DFT results

Compound	Symmetry	Case	experimental value	Functional	Remark	Result
monoclinic ordered HfS1.5Te0.5	C2/m	+1% uniaxial strain along [010]	-	MS0	-	calculated band gap 0.17 eV
orthorhombic Fe5Ir	Amm2	-	-	PBEsol	doubtful	volume 10.8 Å³/atom
MoZrNbN2	R3m	-	-	PET-OMat-S (machine-learned potential)	-	energy of formation -0.98 eV/atom
trigonal Sc3UCo6Ge2	P3m1	+3% biaxial strain in the (0001) plane	-	HSE06	-	calculated band gap 0.00 eV
monoclinic Cd3BiCl3	Pm	-	-	r2SCAN	doubtful: the cells may differ in a second way, such as a distortion that only some of them made, so their differences needn't come from the stated change	volume 32.6 Å³/atom
tetragonal Gd2Au2In	P4/mbm	-	-	HSEsol	-	density of states within about 0.2 eV of the Fermi level 0.405 states/eV per atom; spin polarisation near the Fermi level -13.73 %; largest spin moment on one atom 7.199 μB
fluorite-type SnO2	-	-	SnO2 (P42/mnm): volume = 11.91 Å³/atom (diffraction)	r2SCAN+D3(BJ)	-	volume 10.8 Å³/atom
triclinic C6H14F2N2O10Sn2	P-1	-	-	rVV10	doubtful	mean electron mass 3.12 m_e